1. Pb2HfNbO6 (P4/mmm), -1.5% (001) biaxial strain: optB88-vdW volume 13.7 Å³/atom
2. lanthanum tantalate (I-4m2), uniaxial strain ∥ [110]: -0.5%: PET-MAD-S 1.6 (machine-learned potential) volume 16.1 Å³/atom; vs expt.: unstrained LaTaO4 (Cmc21): volume = 13.70 Å³/atom (diffraction)
3. Ba2SrTi3O9 (Cmmm), -0.75% uniaxial strain along [001]: GGA-PBE volume 12.7 Å³/atom
4. Ni5Zn4Si (P4/mmm): PET-OMat-S (machine-learned potential) volume 11.9 Å³/atom
5. gallium arsenide, -1.2% (110) biaxial strain: bond-order (force field) volume 22.4 Å³/atom; vs expt.: unstrained GaAs (F-43m): volume = 22.59 Å³/atom (diffraction)
6. cadmium gallium selenide (P1): PET-OMat-S (machine-learned potential) volume 26.8 Å³/atom; vs expt.: CdGa2Se4 (I-4): volume = 25.28 Å³/atom (diffraction)
7. ordered Zr0.5Hf0.25Ti0.25O2 (Immm): GGA-PBEsol volume 12.0 Å³/atom
8. WGeSi (Cmcm): SCAN volume 14.0 Å³/atom
9. Sr3SnTi2O9 (P4/mmm): MACE-MPA-0 (machine-learned potential) volume 12.8 Å³/atom
10. BiNbSe4 (P-6m2): PBE+D3(BJ) volume 24.0 Å³/atom
11. ordered MoS1.5Te0.5 (P3m1), ordering with P3m1 symmetry, 20% of pairs unlike: MACE-MPA-0+D3(BJ) (machine-learned potential) volume 19.2 Å³/atom
12. CrSi2 (P6422), -1.2% uniaxial strain along [0001]: PET-MAD-S 1.6 (machine-learned potential) volume 11.6 Å³/atom; vs expt.: unstrained CrSi2 (P6422): volume = 12.02 Å³/atom (diffraction)